ordered Ba₀.₅Ca₀.₅NbO₃ in P4/mmm; PBEsol; atomic volume: 13.1 Å³ per atom
anhydrite (calcium sulfate) in Cmcm, (001)-plane biaxial strain: -0.8%; r²SCAN; atomic volume: 12.5 Å³ per atom [measured: unstrained CaSO4 (Cmcm): volume 12.73 Å³/atom (diffraction)]
Sc₂Ge₂Se₂S₃ in P3m1, (0001)-plane biaxial strain: +1%; r2SCAN+rVV10; atomic volume: 21.9 Å³ per atom
ordered YSc₀.₅Al₀.₅N₂ in Pmm2; PET-OMat-S (machine-learned potential); atomic volume: 14.6 Å³ per atom
HfNbO₄ in P4̄m2; BLYP; atomic volume: 11.5 Å³ per atom
TiTaRu₂ in Fm3̄m; MACE-MPA-0 (machine-learned potential); atomic volume: 15.2 Å³ per atom
ordered Ti₀.₅Zr₀.₅N in P6̄m2, (101̄0)-plane biaxial strain: +1%; PET-OMat-S (machine-learned potential); atomic volume: 11.1 Å³ per atom
NiHg4 in Im-3m, at 6 GPa; PBEsol; atomic volume: 20.4 Å³ per atom
Ca₃SiTe in P6̄m2; PBEsol; atomic volume: 29.2 Å³ per atom
daubréelite (iron chromium sulfide), at 10 GPa; LAK; atomic volume: 16.9 Å³ per atom [measured: FeCr2S4 (Fd-3m) at ambient pressure: volume 17.85 Å³/atom (diffraction)]
ordered Hf₀.₅Zr₀.₅S₂ in P3̄m1, (0001)-plane biaxial strain: +1.5%; r2SCAN+rVV10; atomic volume: 23.0 Å³ per atom
Mn₆IrNiN₂ in P4/mmm, at 5 GPa; LDA; atomic volume: 9.6 Å³ per atom
Li₃Pb in Fm3̄m; revPBE+D3(BJ); atomic volume: 16.6 Å³ per atom [measured: volume 18.69 Å³/atom (diffraction)]
C in Ia-3, +1.2% biaxial strain in the (110) plane; PBEsol; atomic volume: 5.6 Å³ per atom [measured: unstrained C (Fd-3m): volume 5.67 Å³/atom (diffraction)]
SnZnO₂ in P4mm; optB88-vdW; atomic volume: 16.6 Å³ per atom
cubic strontium titanate, (001)-plane biaxial strain: -1.6%; PET-OMAD-S (machine-learned potential); atomic volume: 11.5 Å³ per atom [measured: unstrained SrTiO3 (Pm-3m): volume 11.91 Å³/atom (diffraction)]
alpha-calcium fluoride; SCAN; atomic volume: 13.3 Å³ per atom [measured: volume 13.50 Å³/atom (100 K, diffraction)]
cobalt aluminide in Imma; PBE; atomic volume: 12.2 Å³ per atom
ordered SnGe₁.₅Si₀.₅N₄ in Cm, (001)-plane biaxial strain: +1%; r²SCAN; atomic volume: 10.9 Å³ per atom
RuFe2Pd in P4/mmm, -2.4% uniaxial strain along [100]; MACE-MPA-0 (machine-learned potential); atomic volume: 13.7 Å³ per atom
ordered Al₀.₇₅In₀.₂₅N in I4/mmm; SevenNet-l3i5 (machine-learned potential); atomic volume: 9.8 Å³ per atom
nickel in I4/mmm; MEAM (force field); atomic volume: 11.0 Å³ per atom [measured: Ni (Fm-3m): volume 10.94 Å³/atom (diffraction)]
aluminum tantalate in Cm, Cm site ordering, fraction of unlike pairs = 50%; SevenNet-l3i5 (machine-learned potential); atomic volume: 13.1 Å³ per atom [measured: AlTaO4 (C2/m): volume 11.73 Å³/atom (diffraction)]
ordered W₀.₇₅Mo₀.₂₅O₃ in P4/mmm, -2% uniaxial deformation along [001]; PBEsol; atomic volume: 13.5 Å³ per atom